First-principles data

| formula | symmetry | system | experimental value | theory | remark | result |
|---|---|---|---|---|---|---|
| As1 F3 | Pna2$_{1}$, #33 | - | - | rVV10 | - | theoretical E$_{g}$^dir 4.988 eV |
| Fe1 Sc5 Se6 | P-31m, #162 | - | - | PBEsol | not the ground state | softest optical mode frequency at q = 0 (negative if unstable) -43.24 cm-1 |
| LiAlTe2O8 | C2/m | on the lattice of LiAlSe2O8 | - | HSE06 | - | theoretical band gap 3.1 eV |
| Ti1 W1 | Cmmm, #65 | - | - | PBEsol | - | density of electronic states g(E) within roughly 0.2 eV on either side of the Fermi level 1.355 states/eV per atom; Fermi-surface average of v$_{F}$ 4.157 10⁵ m/s; directionally averaged bare plasma frequency 7.034 eV; ρ × λ (directional average) 4.998 10⁻¹⁶ Ω m² |
| Rh1 V1 Zn1 | P4/nmm, #129 | (001) biaxial strain, ε = -3% | - | r2SCAN | - | atomic volume 13 Å³ per atom |
| HfW2C2 | Immm | on the lattice of TiW2C2 | - | r2SCAN | without LO-TO splitting | highest-frequency Γ mode without LO–TO splitting 755 cm-1 |
| Be1 Mg2 S4 Zn1 | R3m, #160 | - | - | r2SCAN | without LO-TO splitting | highest-frequency Γ mode without LO–TO splitting 625 cm-1 |
| PtNi2Pb | I-4m2 | - | - | r2SCAN | - | atomic volume 15 Å³ per atom |
| Al1 As1 In3 N2 P1 | Pm, #6 | - | - | PBEsol | - | atomic volume 19 Å³ per atom |
| Ti1 V4 W1 | F-43m, #216 | - | - | HSE06 | - | atomic volume 14 Å³ per atom |
| LiZn2GaAl | F222 | - | - | HSE06 | - | density of electronic states g(E) within roughly 0.4 eV on either side of the Fermi level 0.304 states/eV per atom; Γ-point frequency of the computational cell's topmost phonon branch 303.5 cm-1 |
| Ca5 Cu1 | P4/mmm, #123 | - | - | HSE06 | - | density of electronic states g(E) within roughly 0.4 eV on either side of the Fermi level 0.829 states/eV per atom |
| Co1 Pt1 Si4 | P4/mmm, #123 | under an applied pressure of 12 GPa | - | HSE06 | - | density of electronic states g(E) within roughly 0.2 eV on either side of the Fermi level 0.192 states/eV per atom |
| Bi1 Br2 I4 Na2 Tl1 | P1, #1 | - | - | r2SCAN+D4 | doubtful: it includes the strain energy of another functional's geometry | enthalpy of mixing ΔH$_{mix}$ from the R3 end members Na$_{2}$TlBiI$_{6}$ and Na$_{2}$TlBiBr$_{6}$ 7.312 meV atom⁻¹ |
| 2H-WS2 | P63/mmc | +1.12% shear strain between [11-20] and [0001] | unstrained WS2 (P63/mmc): highest zone-centre phonon 438.3 cm⁻¹ (powder, 300 K, infrared reflectance) | rVV10 | without LO-TO splitting | highest-frequency Γ mode without LO–TO splitting 418 cm-1 |
| Al1 N2 Y1 | P3m1, #156 | - | - | LDA | - | theoretical band gap 1.8 eV |